Pd (No. 225)
functional: PBEsol
density of states within about 0.2 eV of the Fermi level: 2.137 states/eV per atom
mean Fermi velocity: 2.982 10⁵ m/s
shear modulus (Hill average): 54.10 GPa
Young's modulus (Hill average): 149.4 GPa
elastic constant C11: 249.5 GPa
elastic constant C12: 187.9 GPa
expt.: shear modulus = 48.1 GPa (293 K), Young's modulus = 117 GPa (cold worked), C11 = 227.1 GPa (single crystal, 300 K), C12 = 176 GPa (cubic, single crystal, 298 K, adiabatic)

Al₅Cl₉ (No. 167), at 6 GPa
functional: PET-OMat-S (machine-learned potential)
volume: 20.6 Å³/atom

CuBiH₄ (No. 65), at 2 GPa
functional: optB88-vdW
volume: 11.1 Å³/atom

Sr₂RuSnO₆ (No. 87), +1.5% uniaxial strain along [110]
functional: MACE-MPA-0 (machine-learned potential)
remark: not the ground state
volume: 13.3 Å³/atom

galena (PbS) (Fm-3m)
functional: PET-MAD-S 1.6 (machine-learned potential)
volume: 26.8 Å³/atom
expt.: volume = 25.91 Å³/atom (150 K, diffraction)

TiSn3S3Se5 (P3m1)
functional: MACE-MPA-0+D3(BJ) (machine-learned potential)
shear modulus (Hill average): 18.61 GPa
Young's modulus (Hill average): 46.61 GPa
elastic constant C11: 108.2 GPa
elastic constant C12: 37.67 GPa
elastic constant C13: 8.04 GPa
elastic constant C33: 28.41 GPa

PbTeO₃ (No. 11)
functional: r2SCAN
shortest distance from Pb to its first shell of neighbours: 2.485 Å
longest distance from Pb to its first shell of neighbours: 2.726 Å

TiSiC₂ (No. 160), on the lattice of ZrSiC2
functional: PBEsol
remark: doubtful
static dielectric constant: 21.7

Hf₂TiWN₄ (No. 10)
functional: SCAN
remark: doubtful: it includes the strain energy of another functional's geometry
formation energy: -1.44 eV/atom

InSbOF₅ (No. 12)
functional: SevenNet-0 (machine-learned potential)
bulk modulus: 23 GPa

Ba₂TiVS₆ (No. 164), +1.5% biaxial strain in the (11-20) plane, other dimensions held
functional: PBEsol
calculated band gap: 0.00 eV

Ti₂Si₃C₅ (No. 160), -1.2% biaxial strain in the (0001) plane
functional: rSCAN
remark: doubtful
hole mass (harmonic mean over directions): 0.732 m_e